Calculated properties

Crystal & Space group & Case & measured & Functional & Remark & Result \\
\hline
Y2RuNiZn & Imm2 & - & - & r2SCAN meta-GGA & - & a-axis lattice constant 4.113 Å; b-axis length 8.261 Å; lattice parameter c 5.614 Å; crystallographic density D_x 7.016 g/cm3; average distance from each atom to its closest neighbor 2.640 Å; smallest first-neighbour distance of zinc 2.536 Å \\
rhombohedral YLuPdZnO6 & No. 146 & - & - & DFT (PBEsol) & - & average electronic part of the relative permittivity 6.946; direction-averaged n(0) 2.635 \\
monoclinic ZnSbAs2 & No. 8 & - & - & DFT (PBEsol) & - & mean density of states in a window of roughly ±0.2 eV centred on E_F 0.371 states/eV per atom; isotropic shear modulus μ (Hill approximation) 27.69 GPa; Hill-averaged Young's modulus 72.79 GPa; intraband plasma frequency ω_p (isotropic average) 5.757 eV; product of resistivity and electron mean free path, averaged over directions 14.41 10⁻¹⁶ Ω m²; Poisson's ratio ν_H in the Hill approximation 0.314 \\
triclinic K2In2SiGe3O12 & No. 1 & - & - & r2SCAN meta-GGA & - & a-axis lattice constant 5.574 Å; b-axis length 6.957 Å; lattice parameter c 7.024 Å; crystallographic density D_x 4.715 g/cm3; average distance from each atom to its closest neighbor 1.842 Å \\
cubic Ti4IrPt3Ge4 & No. 215 & - & - & DFT (PBEsol) & - & atomic volume 17 Å3/atom \\
rhombohedral Nb3Co4Zn & No. 166 & - & - & GAM & - & mean density of states in a window of roughly ±0.2 eV centred on E_F 0.569 states/eV per atom; spin polarization P close to the Fermi level 79.95 %; maximum atom-resolved spin moment 1.506 μB \\
YCd2SbO6 & R3 & - & - & MACE-MPA-0 (machine-learned potential) & - & atomic volume 14 Å3/atom \\
tetragonal Zr2Si & No. 140 & - & volume = 19.39 Å³/atom (diffraction) & HSE06 hybrid DFT & - & atomic volume 19 Å3/atom \\
orthorhombic SrO3 & No. 41 & keeping the CaO3 lattice & - & mBJ & - & calculated band gap E_g 5.2 eV \\
Al3PAsSb & C222 & -2% uniaxial strain along [010] & - & evGW0@r2SCAN & - & calculated band gap E_g 1.6 eV \\
rhombohedral In3AlSe6 & No. 146 & biaxial ε_∥ = +1.5%, (0001) plane & - & HSE06 hybrid DFT & - & calculated band gap E_g 0.3 eV \\
NbTe & P63/mmc & - & - & r2SCAN meta-GGA & - & mean density of states in a window of roughly ±0.2 eV centred on E_F 0.701 states/eV per atom; avg. Fermi velocity v_F 4.601 10⁵ m/s \\
ferroelectric LiTaO3 & - & - & smallest direct gap = 4.9 eV (298 K) & DD-r2SCANH & - & calculated smallest direct gap 5.966 eV \\
orthorhombic Zr5In & No. 65 & - & - & DFT-LDA & - & atomic volume 21 Å3/atom \\
rhombohedral CdBi2HfO6 & No. 146 & keeping the MgBi2HfO6 lattice & - & r2SCAN+D3(BJ)-ATM & - & min. optical phonon freq. at Γ (imag. as negative) 98.02 cm-1; average electronic part of the relative permittivity 5.598; direction-averaged n(0) 2.366; birefringence Δn (n_e − n_o) -0.088 \\
orthorhombic CuSn4 & No. 68 & - & - & HSE06 hybrid DFT & without LO-TO splitting & top zone-centre optical mode 154 cm-1 \\
1T-HfS2 & - & biaxial ε_∥ = -0.75%, (0001) plane & - & r2SCAN+rVV10 & - & energy difference ΔE with respect to the unstrained lattice 1.549 meV/atom; mean in-plane stress (negative in compression) -1.396 GPa \\
tetragonal SnSi4 & No. 119 & - & - & PET-OMat-S (machine-learned potential) & - & min. optical phonon freq. at Γ (imag. as negative) 61.46 cm-1 \\
triclinic C4F12P2 & No. 2 & pressurized to 1.5 GPa & - & rVV10 & - & atomic volume 12 Å3/atom \\
Rb2Sb2STe3 & P1 & - & - & DFT (PBEsol) & - & average electron effective mass 0.51 mₑ \\
orthorhombic ScMoN3 & No. 26 & - & - & PET-OMat-S+D3(BJ) (machine-learned potential) & - & atomic volume 12 Å3/atom \\
tetragonal AgScSe2 & No. 122 & keeping the AgInSe2 lattice & - & DFT (PBEsol) & - & min. optical phonon freq. at Γ (imag. as negative) 25.18 cm-1 \\
cubic double perovskite Ba2ScTaO6 & - & - & band gap = 4.66 eV (powder, diffuse reflectance) & DD-RSH-CAM & - & calculated smallest direct gap 5.886 eV \\
Y3CuPd2In3 & P-6 & - & - & r2SCAN meta-GGA & - & E_form -0.8 eV/atom \\
W2Se3Te & P3m1 & - & - & optB88-vdW & - & atomic volume 23 Å3/atom \\
AlHI & Immm & - & - & M05-2X & - & calculated band gap E_g 3.1 eV \\
cubic IrRhCdPb & No. 216 & - & - & HSE06 hybrid DFT & - & E_form 0.0 eV/atom \\
cubic CaSiO3 perovskite & Pm-3m & +4.5% biaxial strain in the (110) plane, other dimensions held & - & CHGNet 0.3.0+D3(BJ) (machine-learned potential) & without LO-TO splitting & top zone-centre optical mode 633 cm-1 \\
Cd3In2GaP3Se3 & Cm & at 2 GPa & - & MACE-MPA-0+D3(BJ) (machine-learned potential) & - & min. optical phonon freq. at Γ (imag. as negative) 40.37 cm-1 \\
monoclinic Mg3CdSSeTe2 & No. 8 & - & - & rev-vdW-DF2 & doubtful & direction-averaged hole mass m_h (harmonic mean) 0.390 mₑ \\
trigonal Cd3HgSe4 & No. 156 & - & - & HSE06 hybrid DFT & - & calculated band gap E_g 0.9 eV \\
HfSnSe2Te2 & P-3m1 & - & - & r2SCAN+rVV10 & - & mean density of states in a window of roughly ±0.2 eV centred on E_F 0.138 states/eV per atom \\